First-principles data

Formula	Space group	Case	experiment	Method	Remark	Theoretical band gap [eV]
rhombohedral BiInTe<sub>2</sub>	R3m	-	-	DFT-HSE06	-	0.59
tetragonal CsRbSe	P4/nmm	-	-	DFT-HSE06	-	2.51
tetragonal AlInBeSe<sub>4</sub>	I-4	-	-	RS-DDH	-	2.77
w-AlN	-	[0001]–[11-20] shear strain: +1.12%	unstrained AlN (wurtzite, P63mc): band gap 6.2 eV (300 K, direct)	B3LYP	-	6.21
orthorhombic W<sub>2</sub>ZnMo<sub>3</sub>V<sub>6</sub>	Immm	-	-	DFT-HSE06	-	0.00
monoclinic PbSi<sub>4</sub>O<sub>9</sub>	C2	-	-	DFT-PBEsol	-	3.49
monoclinic NbBiBa<sub>2</sub>O<sub>6</sub>	C2/m	-0.8% [001] uniaxial strain	NbBiBa2O6 (double perovskite, R-3): band gap 2.8 eV (film, 300 K, UV-vis-NIR absorption)	DFT-HSE06	-	3.11
K2SeSO5	P1	-	-	GW (G0W0@HSE06)	-	7.58
tetragonal NiPtCo<sub>2</sub>Cu<sub>2</sub>	P4/mmm	-	-	DFT-PBEsol	-	0.00
CaI2	P-62m	-	CaI2 (P-3m1): band gap 6.0 eV	DFT-HSE06	-	3.85
RbNaCu2Se2	P-3m1	-	-	WC	-	0.21
PdIn	P6/mmm	-	PdIn (B2, Pm-3m): band gap 0 eV (a metal, no gap)	HSEsol	-	0.00
tetragonal NbCsO<sub>3</sub>	P4mm	-	-	AM05	-	1.63
tetragonal Al<sub>8</sub>CoFeMn<sub>2</sub>	I4/mmm	-	-	DFT-HSE06	-	0.00
Sc2ZnAl3	R-3m	+1.5% biaxial strain in the (0001) plane, other dimensions held	-	DFT-PBEsol	-	0.00
Al5N2P2As	R3m	-	-	DFT (LDA)	-	0.00
rhombohedral ordered Hg<sub>0.8</sub>Zn<sub>0.2</sub>Se<sub>0.2</sub>Te<sub>0.8</sub>	R3m	-	-	r²SCAN+D3(BJ)-ATM	-	0.00
orthorhombic C<sub>2</sub>N<sub>2</sub>	Pbca	external pressure of 2 GPa	-	r²SCAN+D3(BJ)	-	4.39
Mg7S2Se3Te2	R3m	+2% biaxial strain in the (0001) plane, other dimensions held	-	vdW-DF3-opt2	-	1.35
tetragonal Al<sub>2</sub>InYN<sub>4</sub>	I-4	+1.5% (001) biaxial strain	-	B3PW91	-	3.28
InAl3Sb4	P-4m2	-	-	DFT (LDA)	-	0.96
rhombohedral Au<sub>3</sub>PtCa<sub>2</sub>	R-3m	-	-	DFT-HSE06	-	0.00
In3Al4P4Sb3	R3m	-	-	HSE12	doubtful	0.35
NaCl-type MgSe	-	-	MgSe (zinc blende, F-43m): band gap 4.05 eV (300 K)	DFT-HSE06	-	2.66
trigonal KCsAsH	P3m1	-	-	BEEF-vdW	-	0.63
Ge3Sn6C	R3m	-	-	HSEsol	-	0.00
rhombohedral KIBr<sub>2</sub>	R-3m	-	-	DFT-HSE06	-	2.86
wurtzite GaP	-	+1.5% biaxial strain in (10-10), no Poisson relaxation	GaP (P63mc): band gap 2.19 eV (nanostructure, film, 10 K, photoluminescence excitation)	r²SCAN+D3(BJ)-ATM	-	1.63
monoclinic Mg<sub>6</sub>S<sub>5</sub>Te	Cm	-	-	optB88-vdW	-	1.80
tetragonal In<sub>2</sub>CdGeAs<sub>4</sub>	I-42m	using the CdIn<sub>2</sub>SiAs<sub>4</sub> cell parameters	-	rSCAN	-	0.17
wurtzite BAs	P6<sub>3</sub>mc	-	BAs (zincblende, F-43m): band gap 1.82 eV	DFT (LDA)	-	1.17
tetragonal ordered Mg<sub>0.5</sub>Zn<sub>0.5</sub>Se	P-4m2	-	-	DFT (LDA)	-	1.77